Computed values

AM05 gives ordered W0.5Mo0.5 in #65 (under uniaxial strain of +1.6% in the [001] direction, other dimensions fixed) a lowest optical phonon at the zone centre (negative if imaginary) of 142.5 cm⁻¹.
MACE-MPA-0 (machine-learned potential) predicts that CuS (copper(II) sulphide) in #131 (uniaxially strained by -0.8% along [100]) has an energy relative to the unstrained cell of 0.242 meV/atom and a uniaxial stress, positive in tension of -0.540 GPa.
PBE+D4 predicts that SrO in P63/mmc (started as wurtzite) has a volume of 20.8 Å³ per atom. In the lab, SrO (Fm-3m) shows a volume of 14.99 Å³/atom (diffraction).
DFT-LDA predicts that ordered Sc0.8In0.2N in #71 (uniaxially strained by +2.4% along [001]) has a hole mass (harmonic mean over directions) of 0.456 m_e, an energy relative to the unstrained cell of 6.711 meV/atom and a uniaxial stress, positive in tension of 8.253 GPa.
DFT (r2SCAN) predicts that NiSrBaSbO6 in #216 (fixed BaSrNiBiO6 cell) (remark: doubtful) has a density of states within about 0.2 eV of the Fermi level of 0.161 states/eV per atom.
MEAM (force field) predicts that Ni9Fe2Mn in #65 has a shear modulus (Hill average) of 84.26 GPa and a Young's modulus (Hill average) of 219.1 GPa.
DFT (PBEsol) predicts that CsLaNb2O7 in P4/mmm (remark: doubtful: it includes the strain energy of another functional's geometry) has a formation energy of -3.02 eV per atom.
DFT (PBEsol) predicts that SrZrFe4 in F-43m (no spin) has a density of states within about 0.2 eV of the Fermi level of 2.286 states/eV per atom.
optB88-vdW gives 1T-hafnium(IV) sulfide a lowest optical phonon at the zone centre (negative if imaginary) of 146.8 cm⁻¹.
DFT-LDA gives Pt2CsSe3 in #166 a hole mass (harmonic mean over directions) of 0.984 m_e.
DFT (PBEsol) predicts that Ta3SbO10 in #25 has a volume of 13.8 Å³ per atom.
MACE-MPA-0 (machine-learned potential) gives rutile tin(IV) oxide in #136 (under uniaxial strain of +3% in the [001] direction, other dimensions fixed) (remark: without LO-TO splitting) a highest zone-center phonon of 678 cm⁻¹. Measurements on unstrained SnO2 (rutile (cassiterite), P42/mnm) find a highest zone-centre phonon of 773 cm⁻¹ (Raman).
revPBE+D3(BJ) predicts that CsSrCl3 in P1 (on the lattice of CsSrBr3) has an electron effective mass of 0.47 electron masses.
LAK predicts that PtTl4 in Im-3m (at 4 GPa) has a density of states within about 0.2 eV of the Fermi level of 0.646 states/eV per atom.
PET-OMat-S (machine-learned potential) predicts that PdCo2Fe in #99 (+3.6% (110) biaxial strain) has an energy relative to the unstrained cell of 17.06 meV/atom and a mean in-plane stress, positive in tension of 5.572 GPa.
LDA (VWN) gives Hf5C2N3 in #12 (-4.5% (001) biaxial strain) a density of states within about 0.2 eV of the Fermi level of 0.228 states/eV per atom.